Q: What does DFT (PBE) give for rhombohedral Zr₄CN₃ (R3̄m, #166)?
A: The length of lattice vector a is 3.275 Å and the cell length c is 32.08 Å.

Q: What does PET-OMat-S (machine-learned potential) give for hexagonal Cs₆ZnSe₄ (P6₃mc, #186)?
A: The volume per atom is 42.5 Å^3/atom.

Q: What does HSE03 give for the trigonal MoSnSi(0001) surface (P3₂12, #153) (t_film = 9.3 Å)?
A: The work function is 4.29 eV.

Task: estimate the hybrid DFT (HSE06) result for Hf3SnO8 (Fmm2) (remark: doubtful: the cell's symmetry or starting geometry may have kept it from a lower structure).
Answer: calculated energy gap 5.45 eV

Q: What does DFT (PBEsol) give for the (001) surface of rock-salt PbTe (Fm-3m) (12.9 Å film)?
A: The surface formation energy is 0.23 J m-2.

Q: What does PW91 give for the hexagonal trilithium antimonide(0001) surface (P6₃/mmc, #194) (t_film = 8.3 Å) (remark: doubtful: it includes the strain energy of another functional's geometry)?
A: The surface formation energy is 0.36 J m-2.

Q: What does PET-OMat-S (machine-learned potential) give for a neutral Se_Te center (site 2 of 3) in trigonal WMoSeTe₃ (P3m1, #156) (24-site supercell, all Δμ = 0 relative to the elemental phases) (remark: doubtful: it includes the strain energy of another functional's geometry)?
A: The defect formation energy is -0.62 eV.

Q: What does PET-OMat-S (machine-learned potential) give for the trigonal Y₃C₂Br(112̄0) surface (P3̄m1, #164) (t_film = 7.2 Å)?
A: The surface formation energy is 1.20 J m-2.

Q: What does optB88-vdW give for a neutral Zr vacancy in ZrSiO (P4/nmm) (24-atom cell)?
A: The D(E) averaged from about 0.4 eV below to about 0.4 eV above EF is 0.174 states/eV per atom.

Task: estimate the DFT (PBEsol) result for the trigonal Al₂InGa₃Sb₆(101̄0) surface (P31m, #157) (t_film = 13.1 Å).
Answer: surface formation energy 0.51 J m-2

Task: estimate the DFT (PBEsol) result for Si substituting for P in zinc-blende BP (F-43m) (1 in 27) (remark: doubtful: it includes the strain energy of another functional's geometry).
Answer: substitutional energy 1.81 eV

Task: estimate the DFT (PBEsol) result for a neutral Va_Cl center in rhombohedral La₂CCl (R3̄m, #166) (28-site supercell, all Δμ = 0 relative to the elemental phases).
Answer: defect formation energy 4.33 eV

Q: What does PBE+D3(BJ) give for Zn substituting for In in InTe (P63/mmc) (1 in 16) (remark: doubtful)?
A: The substitutional energy is 0.35 eV.

Q: What does PET-MAD-S 1.6 (machine-learned potential) give for the orthorhombic SnSeS(110) surface (Imma, #74) (t_film = 13.5 Å)?
A: The surface formation energy is 0.35 J m-2.

Q: What does DFT (PBEsol) give for a Pt_Ru center in Heusler TiRu₂Al (Fm3̄m, #225) (1 of 16 replaced) (remark: doubtful)?
A: The D(E) averaged from about 0.4 eV below to about 0.4 eV above EF is 0.607 states/eV per atom.

Q: What does rigid-ion Morse (force field) give for the burnt lime(110) surface (t_film = 6.8 Å)?
A: The surface formation energy is 1.47 J m-2.
Experimentally, CaO (Fm-3m) has a mean surface energy of 1.37 J/m² (powder, 296 K, surface enthalpy from heat of solution, heat of dissolution).

Q: What does r2SCAN+D3(BJ) give for a sheet of monoclinic Mo₂S₃Se (Cm, #8) (1 layer thick)?
A: The calculated energy gap is 1.73 eV.
Experimentally, Mo2S3Se (alloy, P63/mmc) has an optical gap of 1.79 eV (1 layer, photoluminescence).

Q: What does DFT (PBEsol) give for the tetragonal BeZnSnGeP₄(100) surface (I4̄, #82) (t_film = 5.4 Å)?
A: The calculated energy gap is 0.00 eV.

Q: What does DFT (PBE) give for the (010) surface of Nb2WMo2 (Fmm2) (9.1 Å film)?
A: The avg. NN distance rNN is 2.723 Å, the slab thickness between the outermost nuclei is 6.912 Å and the smallest interatomic separation is 2.674 Å.

Q: What does DFT (PBEsol) give for an O_C center in orthorhombic Hf₂CSi (Imm2, #44) (1 of 8 replaced)?
A: The substitutional energy is -3.32 eV.

Task: estimate the rSCAN result for a neutral Va_O center (site 1 of 3) in orthorhombic HfTi₃O₈ (Immm, #71) (36-site supercell, all Δμ = 0 relative to the elemental phases) (remark: doubtful: it includes the strain energy of another functional's geometry).
Answer: defect formation energy 6.35 eV

Task: estimate the DFT (PBEsol) result for the antifluorite dilithium oxide(111) surface (t_film = 10.7 Å) (remark: doubtful: it includes the strain energy of another functional's geometry).
Answer: surface formation energy 0.63 J m-2

Task: estimate the DFT (PBEsol) result for Na2PdC2 (P-3m1).
Answer: calculated largest spacing between adjacent energy levels near the Fermi level 0.711 eV and calculated gap between the highest occupied and lowest unoccupied levels 0.711 eV
As measured, it has a smallest direct gap of 2.09 eV (powder, diffuse reflectance).

Q: What does DFT-LDA give for the orthorhombic calcium diiodide(001) surface (Pnnm, #58) (t_film = 13.7 Å)?
A: The VBM depth below vacuum is 6.31 eV.

Task: estimate the DFT-LDA result for the (001) surface of rutile VO2 (P42/mnm) (4.1 Å film).
Answer: work function 4.87 eV
In the lab, VO2 (P21/c) shows a work function of 4.81 eV.

Q: What does PBE+D3(BJ) give for LaAsI6 (R3)?
A: The conduction-band effective mass is 1.51 m_e.

Task: estimate the DFT-LDA result for V substituting for Sn in SnGeO4 (Cmmm) (1 in 4) (remark: doubtful: it includes the strain energy of another functional's geometry).
Answer: substitutional energy -2.35 eV

Task: estimate the PET-MAD-S 1.6 (machine-learned potential) result for a neutral B interstitial in LiCaMg2 (P4/mmm) (32-atom cell, from the pure elements).
Answer: defect formation energy 1.19 eV

Task: estimate the DFT-LDA result for a sheet of monoclinic hafnium trisulphide (P2₁/m, #11) (1 layer thick).
Answer: calculated energy gap 0.91 eV
Measurements on bulk HfS3 (ZrSe3 type, P21/m) find an optical gap of 1.95 eV (diffuse reflectance spectroscopy).

Task: estimate the DFT (PBE) result for Sn substituting for As in In2AsSb (P-4m2) (1 in 8) (remark: doubtful).
Answer: substitutional energy 0.86 eV

Task: estimate the PBE+D3(BJ) result for a Bi_S center (site 5 of 5) in trigonal Mo₄S₅Se₃ (P3m1, #156) (1 of 15 replaced).
Answer: length of lattice vector a 3.203 Å, cell length c 25.02 Å, average nearest-neighbor distance at the 3-coordinate dopant site 2.887 Å and relative change in mean atomic volume 1.923 %

Q: What does DFT (PBE) give for galena (lead monosulfide) (Fm3̄m, #225)?
A: The calculated minimum direct band gap is 0.492 eV.
Measurements on it find a smallest direct gap of 0.41 eV (rocksalt, 300 K, direct).